- trigonal VHf2S4Te2 (space group P3m1, No. 156): r2SCAN+D3(BJ) magnetic moment 0.14 μB/atom
- orthorhombic bismuth ferrite, at 6 GPa: r²SCAN (remark: not the ground state) magnetic moment 1.00 μB/atom [observed: BiFeO3 (perovskite): saturation moment per atom = 0.01 μB (in a saturating field, 5 K, weak ferromagnetism of canted antiferromagnet, epitaxial film, SQUID magnetometry)]
- orthorhombic NiFe3 (space group Cmmm, No. 65): OFR2 magnetic moment 1.98 μB/atom
- CrVO4-type PVO4 (space group Cmcm), spins up-down-up-down: PBEsol+U magnetic moment 0.00 μB/atom
- Sc4IrCoAu2 (space group R-3m): vdW-DF2 magnetic moment 0.06 μB/atom
- tetragonal BiZrEr (space group P4/nmm, No. 129): r²SCAN magnetic moment 0.87 μB/atom
- tetragonal CuCsF3 (space group P4/mbm, No. 127): PBEsol+U magnetic moment 0.20 μB/atom
- C14H20CuF12N2O2 (space group P2/c): r²SCAN magnetic moment 0.02 μB/atom
- orthorhombic TlFe2Te3 (space group Cmcm, No. 63), spins up-up-down-down: r²SCAN magnetic moment 0.00 μB/atom
- Co4NiVS8 (space group R3m), +2% biaxial strain in the (0001) plane: r²SCAN magnetic moment 0.21 μB/atom
- tetragonal lanthanum chromate(V) (LaCrO4) (space group I4_1/a, No. 88), spins ferromagnetic: TASK magnetic moment 0.17 μB/atom
- NpCuSbO (space group P4/nmm), +5.4% shear strain between [110] and [001]: GGA-PBEsol magnetic moment 0.81 μB/atom
- tetragonal Co4PtFeMn4 (space group P4mm, No. 99): HSE (remark: doubtful: the cell isn't fully relaxed) magnetic moment 2.56 μB/atom
- URh2Ge2 (space group I4/mmm), +0.8% uniaxial strain along [100]: PBEsol+SOC magnetic moment 0.00 μB/atom
- tetragonal Ni3PdFe2Re4 (space group P4mm, No. 99): r²SCAN magnetic moment 0.46 μB/atom
- triclinic Co4Pt7 (space group P-1, No. 2): r²SCAN magnetic moment 0.97 μB/atom
- Heusler MnCo2Si (space group Fm-3m), +2.4% biaxial strain in the (001) plane: GGA-PBEsol magnetic moment 1.25 μB/atom [observed: unstrained MnCo2Si (L2_1 Heusler, Fm-3m): saturation moment per atom = 1.23 μB]
- tetragonal FeScBa2O6 (space group P4/mmm, No. 123), spins parallel: GGA-PBEsol magnetic moment 0.33 μB/atom
- rhombohedral Zn3Cr3O8 (space group R-3m, No. 166), spins 120° order: LDA magnetic moment 0.00 μB/atom
- orthorhombic Ni5Rh3 (space group Cmmm, No. 65): GGA-PBEsol magnetic moment 0.22 μB/atom
- cubic BiCoTi (space group F-43m, No. 216), on the lattice of TiCoSb: LDA magnetic moment 0.00 μB/atom
- ilmenite-type nickel(II) titanate, +1% uniaxial strain along [0001]: r²SCAN magnetic moment 0.40 μB/atom [observed: unstrained NiTiO3 (R-3): saturation moment per atom = 0.446 μB (in a saturating field, 1.5 K, pulsed-field magnetisation)]
- quaternary Heusler MnRhCoSn (space group F-43m): r²SCAN magnetic moment 1.29 μB/atom [observed: saturation moment per atom = 1.208 μB (5 K, SQUID magnetometry)]
- tetragonal barium iron tantalate (Ba2FeTaO6) (space group P4/mmm, No. 123), -1.6% biaxial strain in the (001) plane: HSE12s (remark: not the ground state) magnetic moment 0.50 μB/atom
- Ba2FeBiO6 (space group Fm-3m): MS-B86bl (remark: not the ground state) magnetic moment 0.30 μB/atom
- hexagonal iron(III) iodide (FeI3) (space group P6_3/mcm, No. 193), on the lattice of RuI3: PBEsol+SOC magnetic moment 1.05 μB/atom
- tetragonal Co2RbSe2 (space group I4/mmm, No. 139), on the lattice of CsCo2Se2: LDA magnetic moment 0.31 μB/atom
- Ru3CoAgAl4 (space group Fmm2), +2.4% biaxial strain in the (001) plane: GGA-PBEsol magnetic moment 0.24 μB/atom
- Zr3CrIn2C2 (space group P3m1): r²SCAN magnetic moment 0.26 μB/atom
- trigonal Ni4Co3Pt3 (space group P3m1, No. 156), on the lattice of Fe3Co3Ni4: HSE magnetic moment 0.96 μB/atom
- tetragonal InFe2Hf (space group P4/mmm, No. 123): LDA (VWN) magnetic moment 0.23 μB/atom
- L12 Pd3V, +4.5% uniaxial strain along [001], other dimensions held: BEEF-vdW magnetic moment 0.36 μB/atom